Calculated properties

We ran PBEsol on TaNbCN (P3m1) (biaxially strained by -3.6% in the (10-10) plane) and found that its mean density of states in a window of roughly ±0.2 eV centred on E_F is 0.564 states/eV per atom, its Fermi-surface average of v_F is 4.231 10⁵ m/s, its elastic strain energy is 21.12 meV per atom and its mean in-plane stress (negative in compression) is -6.415 GPa. We ran PBE on Li₃In (Fm-3m) (ε_[110] = +3%, uniaxial) and found that its mean density of states in a window of roughly ±0.2 eV centred on E_F is 0.406 states/eV per atom, its Fermi-surface average of v_F is 8.354 10⁵ m/s, its elastic strain energy is 1.698 meV per atom and its applied uniaxial stress (σ > 0 for tension) is 1.153 GPa. When Nb₂S₃Se (P3m1) is calculated with PBE+D3(BJ), the mean density of states in a window of roughly ±0.2 eV centred on E_F is 0.881 states/eV per atom. We ran PBEsol on Mn₃Sn (P6₃/mmc) (antiferromagnetic order between adjacent (0001) planes) and found that its mean density of states in a window of roughly ±0.2 eV centred on E_F is 0.680 states/eV per atom, its largest atomic spin magnetic moment is 1.866 μB and its energy referenced to the solution from a ferromagnetic initial guess is -41.22 meV per Mn atom. Experimentally, Mn3Sn (P63/mmc) has an ordered moment of 3 μB (for Mn, by neutron diffraction). When CuBiSe₂ (Pmmn) (biaxially strained by +2.4% in the (010) plane) is calculated with PBE+D3(BJ), the mean density of states in a window of roughly ±0.2 eV centred on E_F is 0.269 states/eV per atom and the elastic strain energy is 6.663 meV per atom. When RhCo (P-6m2) (biaxially strained by +2% in the (0001) plane) is calculated with LDA, the mean density of states in a window of roughly ±0.2 eV centred on E_F is 1.632 states/eV per atom, the Fermi-surface average of v_F is 2.796 10⁵ m/s, the spin polarisation in the vicinity of the Fermi level is 20.84 % and the largest atomic spin magnetic moment is 1.500 μB. When fcc La (Fm-3m) is calculated with WC, the mean density of states in a window of roughly ±0.2 eV centred on E_F is 1.786 states/eV per atom and the Fermi-surface average of v_F is 4.509 10⁵ m/s. When Sn2CGe (R3m) (+2.25% biaxial strain in the (0001) plane, other dimensions held) is calculated with PBE, the mean density of states in a window of roughly ±0.2 eV centred on E_F is 0.173 states/eV per atom.